formula; space group; system; functional; V/N [A^3/atom]; expt.
HfZr2N; Cmc21; -; BEEF-vdW; 18; -
trigonal BaAlSnH; P3m1; -; PBEsol; 23; -
cubic GdAl2; Fd-3m; -; PBEsol; 20; -
hexagonal Hf2Zr2C2SeS; P-6m2; superlattice period 3 + 3; PET-OMAD-S (machine-learned potential); 15; -
rhombohedral BaLa2Fe; R3m; -; r2SCAN; 36; -
monoclinic VAu2; C2/m; -; PBEsol; 16; VAu2 (Cmcm): volume 15.93 Å³/atom (diffraction)
rhombohedral AuAg; R-3m; -; vdW-DF-C09; 17; -
rhombohedral La2AlFeO6; R-3m; superlattice period 2 + 2; PBEsol; 11; -
orthorhombic TiPdGe; Pnma; -; PET-OMat-S (machine-learned potential); 16; TiPdGe (P-62m): volume 15.52 Å³/atom (293 K, diffraction)
tetragonal TiPtPdAu; I-4m2; -; PBEsol; 15; -
tetragonal MgAgHf2Zr2Pd2; P4mm; superlattice period 2 + 2; PET-MAD-S 1.6 (machine-learned potential); 20; -
orthorhombic CaCo2Ga2; Fddd; -; MACE-MPA-0 (machine-learned potential); 18; -
tetragonal PtZn3; I4/mmm; -; PBEsol; 14; -
ZrCuSiAs-type LaZnAsO; P4/nmm; -; SevenNet-l3i5 (machine-learned potential); 19; -
orthorhombic Ni2BC; Amm2; superlattice period 3 + 3; MS-B86bl; 8; -
SnGeSe4; P2221; 4 + 4 superlattice; r2SCAN; 30; -
rhombohedral Hf2Zr2CuZnGa2; R3m; superlattice period 4 + 4; SevenNet-0 (machine-learned potential); 18; -
tetragonal Ti2Fe2Ir2AlGa; P-4m2; superlattice period 1 + 1; rMS-RPBEl; 13; -
c-BAs; -; -; PBEsol; 14; volume 13.63 Å³/atom (diffraction)
tetragonal MoCo2Al3; P4/mmm; -; r2SCAN; 13; -
orthorhombic Zr2Ti2Ag; Cmme; superlattice period 2 + 2; HSEsol; 19; -
orthorhombic V4PdIn; Cmmm; -; r2SCAN; 15; -
Pt4CoNi; P4/mmm; 1 + 1 superlattice; EAM (force field); 14; -
ZrHf2Se; Cmcm; -; r2SCAN; 20; -